DFT results

When Ta substituting for Pt in PtIn2 (space group Fm-3m) (1 in 8) is calculated with PET-OMAD-S (machine-learned potential), the energy of substitution is 4.0 eV.
We ran AM05 on a W<sub>Ag</sub> center in delafossite silver indium oxide (1 of 7 replaced) (remark: doubtful: it includes the strain energy of another functional's geometry) and found that its energy of substitution is 2.5 eV.
We ran r²SCAN on Mo<sub>2</sub>Sb<sub>3</sub> (space group No. 12) and found that its cell parameter a is 14.53 Å, its lattice parameter b is 3.414 Å, its lattice constant c is 10.45 Å, its mass density is 8.706 g/cm^3, its average nearest-neighbor distance is 2.717 Å and its lattice parameter β (conventional cell) is 124.9 deg.
When Ag<sub>6</sub>NiRh<sub>2</sub>Au<sub>3</sub> (space group No. 65) is calculated with r²SCAN, the mean nearest-neighbour (NN) distance of rhodium for a coordination number of 12 is 2.800 Å.
We ran r²SCAN on In<sub>3</sub>Ga<sub>2</sub>As<sub>2</sub>PSb<sub>2</sub> (space group No. 5) and found that its formation energy referenced to the I-4m2 phases of In<sub>3</sub>Ga<sub>2</sub>As<sub>3</sub>Sb<sub>2</sub> and In<sub>3</sub>Ga<sub>2</sub>P<sub>3</sub>Sb<sub>2</sub> is 1.529 meV per atom.
We ran HSE06 on the (101) facet of La<sub>3</sub>Ta<sub>2</sub>N<sub>6</sub> (space group No. 139) (7.9 Å thick film) and found that its ionization potential (IP) is 2.3 eV.
We ran EAM (force field) on Co<sub>3</sub>PtCu<sub>3</sub> (space group No. 160) and found that its atomic volume is 12 Å^3/atom.
We ran PBEsol on Pd7In (space group I4/mmm) and found that its min. optical phonon freq. at Γ (imag. as negative) is 100.4 1/cm.
We ran PBEsol on the (010) facet of Cd<sub>4</sub>HgSe<sub>2</sub>Te<sub>3</sub> (space group No. 160) (6.7 Å thick film) and found that its surface energy γ is 0.3 J m-2.
We ran PBEsol on Zn substituting for Pb in pyrite-type PbO2 (space group Pa-3) (1 in 8) and found that its M<sub>tot</sub> per cell is 2.031 μ_B and its max. atomic spin moment m<sub>s</sub> is 0.241 μ_B.
When B1 magnesium selenide is calculated with AM05, the atomic volume is 21 Å^3/atom.
We ran DD-r²SCANH on a Bi<sub>Be</sub> center in zinc-blende beryllium sulfide (6.25% Bi-doped) (remark: doubtful) and found that its M<sub>tot</sub> per cell is 0.250 μ_B and its max. atomic spin moment m<sub>s</sub> is 0.076 μ_B.
When the (11-20) facet of RuRh<sub>2</sub>Co (space group No. 166) (6.6 Å thick film) is calculated with PBEsol, the average nearest-neighbor distance is 2.486 Å, the film thickness t from the outermost nuclear positions is 5.110 Å and the minimum distance between any two atoms is 2.338 Å.
When HfSbTe (space group No. 71) is calculated with SevenNet-0 (machine-learned potential) (remark: doubtful: it relaxed to a cell whose proportions differ from the given one's by over 8%), the min. optical phonon freq. at Γ (imag. as negative) is 50.96 1/cm.
We ran PBEsol+DMFT on Si substituting for Mn in L12 MnPt3 (space group Pm-3m) (1 in 8) and found that its maximum long-time d-shell magnetic moment in the paramagnetic phase is 3.976 μ_B and its largest instantaneous d-shell magnetic moment is 4.079 μ_B.
We ran revPBE0 on a H<sub>O</sub> center (4-fold site) in fergusonite gadolinium niobate (12.5% H-doped) and found that its theoretical width of the largest electronic gap close to E<sub>F</sub> is 3.345 eV, its M<sub>tot</sub> per cell is 15 μ_B and its max. atomic spin moment m<sub>s</sub> is 6.848 μ_B. In the lab, GdNbO4 (C2/c) shows an optical gap of 4.93 eV (from a fit that allows for excitons, at an unstated temperature, by diffuse reflectance, on a powder).
We ran LDA on a V<sub>Ge</sub><sup>0</sup> center in Ca<sub>2</sub>AlGeP (space group No. 11) (30-atom host supercell) and found that its theoretical width of the largest electronic gap close to E<sub>F</sub> is 0.259 eV and its theoretical highest occupied to lowest unoccupied eigenvalue gap is 0.193 eV.
When Pt<sub>6</sub>Al<sub>8</sub>Si (space group No. 148) is calculated with PBEsol, the D(E) averaged from about 0.4 eV below to about 0.4 eV above E<sub>F</sub> is 0.184 states/eV per atom, the Hill shear modulus is 83.37 GPa, the E<sub>Hill</sub> is 214.9 GPa, the C11 is 270.1 GPa, the C12 is 123.8 GPa and the C13 is 108.8 GPa.
We ran r²SCAN on the (100) facet of RbNaO (space group No. 129) (6.1 Å thick film) and found that its EA is 1.3 eV.
When SrAg3Ga (space group I4mm) is calculated with MACE-MPA-0 (machine-learned potential) (remark: doubtful: it relaxed to a cell whose proportions differ from the given one's by over 8%), the ΔE<sub>f</sub> is -0.3 eV atom⁻¹.
When the (11-20) facet of BaCaNi<sub>4</sub>Ge<sub>2</sub> (space group No. 187) (10.2 Å thick film) is calculated with PBEsol, the work function Φ is 3.4 eV.
We ran PBEsol on BaCuSbSe3 (space group P21/m) (remark: doubtful) and found that its direction-averaged hole mass m<sub>h</sub> (harmonic mean) is 1.247 m_0.
We ran N12-SX on a sheet of HfSn<sub>4</sub>S<sub>9</sub>Se and found that its theoretical width of the largest electronic gap close to E<sub>F</sub> is 1.488 eV and its theoretical highest occupied to lowest unoccupied eigenvalue gap is 1.488 eV.
When a W<sub>Zr</sub> center in Zr<sub>3</sub>Mo<sub>3</sub>N<sub>4</sub> (space group No. 155) (1 of 12 replaced) is calculated with r²SCAN, the cell parameter a is 5.272 Å, the lattice constant c is 15.69 Å, the doped-site bond distance d<sub>avg</sub>, averaged over the 4 nearest neighbours is 2.180 Å and the lattice volume change on a per-atom basis is -0.924 %.
We ran r²SCAN+rVV10 on a V<sub>O</sub><sup>0</sup> center (site 2 of 5) in CdSn<sub>7</sub>O<sub>8</sub> (space group No. 25) (32-atom simulation cell, with respect to the elemental phases) and found that its formation energy is 3.1 eV.
When the (001) facet of Pd<sub>8</sub>InGa<sub>2</sub> (space group No. 71) (18.2 Å thick film) is calculated with HSE06, the work function Φ is 4.8 eV.
When a Se<sub>S</sub><sup>0</sup> center in Pb<sub>4</sub>SSe<sub>2</sub>Te (space group No. 10) (32-atom host supercell) is calculated with r²SCAN+rVV10, the theoretical width of the largest electronic gap close to E<sub>F</sub> is 0.375 eV and the theoretical highest occupied to lowest unoccupied eigenvalue gap is 0.375 eV.
When the (11-20) facet of Zr<sub>2</sub>InN (space group No. 166) (4.9 Å thick film) is calculated with PET-MAD-S 1.6 (machine-learned potential), the surface energy γ is 1.8 J m-2.
We ran r²SCAN+D3(BJ) on CsRbHCl (space group No. 160) (remark: doubtful: it includes the strain energy of another functional's geometry) and found that its ΔE<sub>f</sub> is -1.3 eV atom⁻¹.
We ran r²SCAN on nine-layer rhombohedral barium ruthenate and found that its ΔE<sub>f</sub> is -2.1 eV atom⁻¹.
We ran HSE06 on Cl substituting for Se (site 2 of 2) in Cd2SSe (space group P-1) (1 in 9) and found that its theoretical width of the largest electronic gap close to E<sub>F</sub> is 0.693 eV and its theoretical highest occupied to lowest unoccupied eigenvalue gap is 0.000 eV.
When InGa<sub>3</sub>BNP<sub>4</sub> (space group No. 8) is calculated with HSE06, the theoretical band gap is 0.9 eV.